First-principles data

Within optB88-vdW, MoP2 in C2/m is found to have a density of states within about 0.4 eV of the Fermi level of 0.276 states/eV per atom. The (11-20) face of InGa2AlSb4 in R3m (6.6 Å film) was studied in GGA-PBEsol, where its surface energy equals 0.54 J/m². ZrTiO4 in I-4m2 was studied in GGA-PBEsol, where its calculated smallest direct gap equals 2.414 eV. In the lab, ZrTiO4 (alloy, Pbcn) shows a band gap of 3.65 eV (diffuse reflectance at room temperature). Within GGA-PBEsol, the (110) face of Pb3S2Se in I4/mmm (11.9 Å film) is found to have an electron affinity of 3.40 eV. The (100) surface of GaAl4Sb5 in Imm2 (6.5 Å film) was studied in r²SCAN, where its mean distance to the nearest neighbour equals 2.662 Å, its distance between the film's outermost nuclei equals 4.872 Å and its shortest distance between two atoms equals 2.642 Å. Within MACE-MPA-0 (machine-learned potential), the (0001) face of PaPt3 in P63/mmc (7.5 Å film) is found to have a surface energy of 1.27 J/m². Within PET-OMAD-S (machine-learned potential), the neutral Te_W defect (site 2 of 3) in W3MoSe5Te3 in P3m1 (36-atom cell, from the pure elements) (remark: doubtful: it includes the strain energy of another functional's geometry) is found to have a formation energy of 2.99 eV. Within GGA-PBEsol, the (100) face of Sc2InN3 in C2/m (14.4 Å film) is found to have an electron affinity of 3.84 eV. Within GGA-PBEsol, Au5InSn6 in C2/m is found to have a formation energy of -0.16 eV per atom. Ba2ZrTiO6 in P4mm was studied in GGA-PBEsol, where its volume equals 13.8 Å³ per atom. Within GGA-PBE, the neutral Va_N defect (site 4 of 4) in TiMoN2 in P3m1 (32-atom cell, from the pure elements) (remark: doubtful: it includes the strain energy of another functional's geometry) is found to have a formation energy of 2.83 eV. Within DFT-LDA, the (100) face of PbCdS2 in Pmn21 (5.8 Å film) is found to have an electron affinity of 4.56 eV. Sc2TaNbO8 in P1 was studied in SevenNet-l3i5 (machine-learned potential), where its volume equals 11.4 Å³ per atom. Within HSE06@PBE, the (110) surface of beta-Ga2O3 in C2/m (12.0 Å film) is found to have an electron affinity of 4.75 eV. When Ga2O3 (C2/m) is measured, the electron affinity is 4 eV. The Ir_Ru defect (site 1 of 2) in triclinic RuP4 (1 in 6) was studied in GGA-PBEsol, where its lattice constant a equals 4.723 Å, its lattice constant b equals 7.088 Å, its lattice constant c equals 7.528 Å, its mean distance from the doped site to its 6 nearest neighbours equals 2.378 Å and its change in volume per atom equals 0.336 %. The (101) face of Pt3Al in I4/mcm (4.5 Å film) was studied in GGA-PBE, where its work function equals 5.28 eV. The (100) face of CaPd2Ge2 in I4/mmm (6.5 Å film) was studied in DFT-LDA (remark: doubtful: it includes the strain energy of another functional's geometry), where its surface energy equals 1.21 J/m². SnHgSeTe in R3m was studied in PBE+D3(BJ), where its calculated band gap equals 0.00 eV. Within GGA-PBEsol, the (11-20) face of PtCuAl4 in R-3m (6.2 Å film) is found to have a work function of 4.54 eV. A (001)-oriented film of Hf2Au (about 12 Å thick, with Zr for the outermost Hf) was studied in r²SCAN, where its work function equals 4.06 eV. A 2D sheet of PbO-type FeTe (2 layers) was studied in PBE+D3(BJ), where its work function equals 4.31 eV. In the lab, FeTe (P4/nmm) shows a work function of 4.43 eV (film, 10 layers, (001) face, UPS). Within DFT-LDA, Pb substituting for Mg in Au3Mg2 in P-3m1 (25% Pb) is found to have a density of states within about 0.4 eV of the Fermi level of 0.332 states/eV per atom. Within GGA-PBEsol, Sb substituting for Si (site 2 of 3) in Zr2Ti2Si3Ge in P1 (1 in 12) is found to have a density of states within about 0.4 eV of the Fermi level of 0.454 states/eV per atom. A 2D sheet of GaSe in C2/m (3 layers) was studied in rev-vdW-DF2, where its electron affinity equals 4.26 eV. In the lab, GaSe (phase not stated) shows an electron affinity of 3.35 eV.